Calculated properties

Hf3ZrN4 in Pm-3m, O substituting for N (next to 6 Hf), 1 in 16
functional: PBEsol
unit-cell parameter a: 4.514 Å
⟨d⟩ from the doped site to its 6 NNs: 2.345 Å
relative change in mean atomic volume: 0.158 %

ordered NbS₀.₅Se₁.₅, freestanding sheet
functional: PBEsol
unit-cell parameter a: 3.383 Å
unit-cell parameter b: 5.877 Å
avg. NN distance rNN: 2.512 Å
vertical distance between the top and bottom atoms: 3.401 Å
mean nearest-neighbour (NN) distance of selenium for a coordination number of 3: 2.593 Å

2H-gallium monophosphide
functional: PBEsol
unit-cell parameter a: 3.833 Å
cell parameter along the c axis: 6.319 Å
measured: GaP (P63mc): a = 3.839, c = 6.34 Å (nanostructure, powder X-ray diffraction)

MoV₃O₈ in Cm
functional: PBE
unit-cell parameter a: 12.21 Å
unit-cell parameter b: 3.797 Å
cell parameter along the c axis: 6.495 Å
density: 4.338 g/cm^3
avg. NN distance rNN: 1.846 Å
lattice angle β of the conventional cell: 106.8 °